monoclinic Sr4O2I3Br [Cm] by WC -> formation energy -2.5 eV/atom
Ta6Ge2P [P-62m] by PBEsol (remark: without LO-TO splitting) -> highest zone-center phonon frequency 458 cm-1
CdSiN2 [I-42d], at 20 GPa by HSE06+BSE -> refractive index at 589 nm with excitons 2.301
tetragonal Cu2InAuSn2 [P-4m2] by HSE06 -> calculated band gap 0.0 eV
tetragonal SiGe [P4_322], uniaxially strained by +2.4% along [001] by PBEsol -> volume 22 Å³/atom
tetragonal MgPb2Zn2Se5 [I-4m2] by HISS -> calculated band gap 0.9 eV
triclinic K3H3Br2ClI3 [P1] by r2SCAN -> mean electronic relative permittivity 2.520, long-wavelength refractive index (mean over directions) 1.588
FeSi-type RuSi [P2_13], under biaxial strain of -2% in the (111) plane by PET-MAD-S 1.6 (machine-learned potential) -> lowest optical phonon at the zone centre (negative if imaginary) 131.3 cm⁻¹
MgCd2S3 [P-3m1] by PET-OMat-S (machine-learned potential) -> mean lattice thermal conductivity at 300 K 1.592 W/(m K), lattice thermal conductivity across the c axis at 300 K 1.697 W/(m K), lattice thermal conductivity along the c axis at 300 K 1.381 W/(m K), mean lattice thermal conductivity at 300 K with a single isotope of each element 1.597 W/(m K)
rhombohedral SrMg2P2O8 [R-3] by r2SCAN+D3(BJ) -> volume 11 Å³/atom
Ca2CuO3 [Immm], -1% biaxial strain in the (100) plane by CHGNet 0.3.0 (machine-learned potential) -> energy relative to the unstrained cell 2.187 meV/atom, mean in-plane stress, positive in tension -2.732 GPa
cubic Ru4NiRh3P4 [P-43m] by LDA (remark: doubtful: it includes the strain energy of another functional's geometry) -> formation energy -0.5 eV/atom
trigonal Mo4S5Se3 [P3m1] by HSE06+D3(BJ) -> calculated band gap 0.9 eV
rhombohedral Mg2SbN [R-3m], in the Mg2BiN lattice by HSE06 (remark: without LO-TO splitting) -> highest zone-center phonon frequency 458 cm-1
monoclinic AgHg2TlSe2S2 [Cm] by optB88-vdW -> formation energy -0.1 eV/atom
trigonal ReMoS3Te [P3m1], under 3 GPa by r2SCAN+D3(BJ)-ATM -> volume 18 Å³/atom
rhombohedral MgCd2Hg2Te5 [R3m], under biaxial strain of +2% in the (0001) plane by B3LYP (remark: doubtful: the k-mesh, or the interpolation on it, may be too coarse) -> calculated band gap 0.8 eV
trigonal MgCO3 [P321] by PET-MAD-S 1.6 (machine-learned potential) -> mean lattice thermal conductivity at 300 K 8.736 W/(m K), lattice thermal conductivity across the c axis at 300 K 9.280 W/(m K), lattice thermal conductivity along the c axis at 300 K 7.647 W/(m K), mean lattice thermal conductivity at 300 K with a single isotope of each element 8.824 W/(m K); vs experimental value: MgCO3 (magnesite, R-3c): thermal conductivity 5.83 W/(m K) (polycrystal, 298 K, average over crystal orientations)
orthorhombic B5N3PAs [Imm2] by mBEEF -> formation energy -0.3 eV/atom
rhombohedral Ti3S3Se2Te [R3] by LDA -> volume 20 Å³/atom
Cd3ZnHgSe3Te2 [Cm] by MACE-MPA-0+D3(BJ) (machine-learned potential) -> transverse speed of sound in a polycrystal 1.476 km/s, elastic Debye temperature 159.5 K
rhombohedral Au2InSnSb2 [R3m] by optB88-vdW -> formation energy 0.0 eV/atom
hexagonal Ni2Ge [P6_3/mmc], under biaxial strain of -0.5% in the (11-20) plane by HSE06 -> volume 11 Å³/atom
rhombohedral LaCuO3, under biaxial strain of -1% in the (10-10) plane by PBEsol -> volume 11 Å³/atom; vs experimental value: unstrained LaCuO3 (R-3c): volume 11.54 Å³/atom (diffraction)
wurtzite BP by r2SCAN (remark: without LO-TO splitting) -> highest zone-center phonon frequency 817 cm-1; vs experimental value: BP (zinc blende, F-43m): highest zone-centre phonon 794 cm⁻¹ (300 K, Raman scattering)
cubic Cs2SrMnI6 [Fm-3m] by PBEsol -> bulk modulus 19 GPa
KN3 [R-3m] by DD-r2SCANH -> calculated smallest direct gap 8.055 eV
cubic MgTiIrGa [F-43m], under uniaxial strain of +2% in the [111] direction, other dimensions fixed by DD-r2SCANH -> calculated band gap 1.4 eV
AuCuAl2Te4 [I-42m] by r2SCAN+SOC -> formation energy -0.4 eV/atom
monoclinic AgZn2AlSeS3 [Cm] by PET-MAD-S 1.6 (machine-learned potential) -> volume 21 Å³/atom
Sb4S4I3Cl [Cm], on the lattice of Sb4Se4I3Cl by evGW0@r2SCAN -> calculated band gap 1.7 eV
Be4CdS5 [I-4m2] by PBEsol -> hole mass (harmonic mean over directions) 0.607 m_e, shear modulus (Hill average) 47.51 GPa, Young's modulus (Hill average) 120.9 GPa, elastic constant C11 161.1 GPa, elastic constant C12 32.21 GPa